Computed values

Q: What does LDA give for Ta2S5 (Cmmm) (at 4.5 GPa)?
A: The volume is 22 Å^3/atom.

Q: What does PBE give for HgZn2Sn3P6 (P-4m2) (+3% biaxial strain parallel to (001), zero out-of-plane strain)?
A: The mean NN distance is 2.532 Å, the shortest Sn–neighbor distance in the first coordination shell is 2.604 Å and the distance from Sn to its farthest first-shell neighbor is 2.609 Å.

Task: estimate the PBEsol result for TiCo (P-6m2).
Answer: cell length a 2.815 Å, crystal density 6.820 g/cc and mean NN distance 2.496 Å

Task: estimate the PBE result for ordered MnP0.5As0.5 (P-6m2).
Answer: net magnetization 1.2 Bohr magnetons per atom

Task: estimate the revPBE result for LiInW2O8 (C2/c).
Answer: calculated minimum direct energy gap 3.240 eV

Q: What does PBEsol give for RhCo2Ni (P4/mmm)?
A: The Drude plasma frequency for light polarized along c is 5.456 eV, the orientation-averaged ρλ product is 5.311 10⁻¹⁶ Ω m², the in-plane ρ0 × λ (⊥ c) is 4.758 10⁻¹⁶ Ω m² and the c-axis resistivity scaling figure of merit (ρ0λ) is 6.920 10⁻¹⁶ Ω m².

Experiment gives Cd0.2Zn0.8S (alloy, F-43m) a band gap of 3.25 eV (film, 190 nm, optical absorption).
Q: What does PBEsol give for ordered Cd0.2Zn0.8S (R3m) (under uniaxial strain of +2% in the [0001] direction)?
A: The calculated minimum direct energy gap is 1.406 eV.

Task: estimate the optB88-vdW result for a 2D form of IrO2.
Answer: WF 6.8 eV

Q: What does PBE give for BaFe2O4 (P6322)?
A: The net magnetization is 0.0 Bohr magnetons per atom.

Task: estimate the optB88-vdW result for 1T-PdSe2.
Answer: DOS near EF (about ±0.2 eV) 0.413 states/eV per atom and mean Fermi speed 5.111 10⁵ m/s

Task: estimate the PBEsol result for ZrTi3Si3Ge (Pm) (+2.4% biaxial strain in the (001) plane).
Answer: DOS near EF (about ±0.2 eV) 0.381 states/eV per atom, strain energy 14.15 meV per atom and average in-plane normal stress (+ tensile, − compressive) 6.102 GPa

Q: What does vdW-DF-C09 give for ordered In0.8Al0.2As (R3m) (sheared by +4.5% between the [0001] and [1-100] axes) (remark: doubtful: the gap is so narrow that the bands may be crossed or inverted)?
A: The calculated bandgap is 0.0 eV.